Computed values

crystal & symmetry & case & theory & remark & result & expt. \\
\hline
TbAgTe$_{2}$ & P2$_{1}$2$_{1}$2$_{1}$ & - & HSE & 4f levels left out & calculated band gap 1.25 eV & - \\
Tb$_{2}$MnN$_{3}$ & Immm & - & r²SCAN & - & density 8.83 g/cm³; energy above competing phases 7 meV/atom & - \\
RbSbS$_{2}$ & C2/c & - & r²SCAN+rVV10 & - & volume 31.6 Å³/atom & RbSbS2 (P1): volume 29.52 Å³/atom (diffraction) \\
BaPdSb & P$\bar{6}$m2 & - & r²SCAN & - & resistivity at 300 K of a square wire 8 nm wide in r2SCAN 32.0 μΩ cm & - \\
CsTa3Te3 & P63/m & - & r²SCAN+rVV10 & - & volume 30.6 Å³/atom & - \\
ordered Na$_{0.5}$Li$_{0.5}$F & R3m & - & HSE & - & calculated band gap 8.58 eV & - \\
RbB$_{2}$F$_{7}$ & C2 & - & HSE & - & calculated band gap 10.36 eV & - \\
Cd2OBr2 & P3m1 & - & r²SCAN+rVV10 with independent particles and r²SCAN+rVV10's gap & - & electronic permittivity by independent particles 4.85; spread of the onset of absorption between polarisations 0.31 eV & - \\
LiNiP & P4/nmm & - & r²SCAN & - & density 4.04 g/cm³; energy above competing phases 70 meV/atom; cohesive energy 3.86 eV/atom; states at Fermi level 0.65 per eV per atom & - \\
NaSrP & Pnma & - & HSE & - & calculated least direct gap 2.11 eV & - \\
Na$_{2}$LiAlF$_{6}$ & Pnma & - & r²SCAN+rVV10 & - & volume 11.3 Å³/atom & Na2LiAlF6 (P21/c): volume 10.65 Å³/atom (diffraction) \\
CaPb$_{2}$As$_{2}$ & R$\bar{3}$m & - & rev-vdW-DF2 & - & magnetic moment 0.00 μB/atom & - \\
BaGe3 & P63/mmc & wavelength: 633, thickness: 10 & GGA-PBEsol & - & least plasma energy over polarisations 2.85 eV; reflectance at 633 nm 56 %; plasmonic quality −ε1/ε2 at 633 nm 0.00; lightness L* 81; redness a* -1; yellowness b* 2 & - \\
In4TeSe5 & P1 & - & r²SCAN+rVV10 & - & density 5.38 g/cm³; energy above competing phases 13 meV/atom; cohesive energy 3.28 eV/atom & - \\
Ti3Mn3BP2 & P-62m & - & r²SCAN & - & magnetic moment 0.00 μB/atom & - \\
NaLiBeF4 & Pnma & - & r²SCAN & - & static dielectric constant 5.7 & - \\
SrSnGeO$_{5}$ & C2/c & - & a calculation of effective masses (r²SCAN on HSE06's structure, without spin-orbit coupling) & - & mean hole mass 3.34 mₑ; density-of-states mass of the electrons 0.35 mₑ; electron mass in the lightest direction 0.34 mₑ; electron mass in the heaviest direction 0.38 mₑ; electrons' distance to the next band at their edge 2.73 eV; density-of-states mass of the holes 8.24 mₑ & - \\
KLiO & P4/nmm & - & r²SCAN & - & volume 17.7 Å³/atom & - \\
NaSr$_{3}$Mg$_{4}$Rh$_{2}$ & Pm & wavelength: 633, thickness: 10 & r²SCAN & - & mean absorption of a small sphere in water from 400 to 700 nm 37.0 μm² per μm³; mean absorption of a small sphere in water from 700 to 1350 nm 7.6 μm² per μm³; mean ε2 of the transitions between bands from 800 to 2500 nm 31.0 & - \\
NbNi$_{2}$Rh & Pmmn & - & r²SCAN & - & magnetic moment 0.00 μB/atom & - \\
Cs$_{3}$Nb(O$_{2}$)$_{4}$ & I$\bar{4}$2m & - & r²SCAN & - & hydrostatic piezoelectric coefficient 0.0 pC/N; largest piezoelectric shear coefficient 24.7 pC/N & - \\
Li$_{2}$NiF$_{4}$ & Cmmm & - & r²SCAN+U & the magnetic order is undecided & largest atomic moment 1.73 μB; magnetisation 0.00 T; lead of parallel spins over the best other order 0.0 meV per magnetic atom & - \\
Li2RhIn & F-43m & - & r²SCAN & - & highest zone-centre line's slope with pressure 6.05 cm⁻¹ per GPa; highest zone-centre line's Grüneisen parameter 1.22; highest Raman-active line's slope with pressure 6.05 cm⁻¹ per GPa; least Grüneisen parameter of a zone-centre line above 50 cm⁻¹ 1.22; bulk modulus under hydrostatic pressure 78 GPa & - \\
YScSe$_{2}$ & P6$_{3}$/mmc & - & r²SCAN & the magnetic order is undecided & magnetic moment 0.21 μB/atom & - \\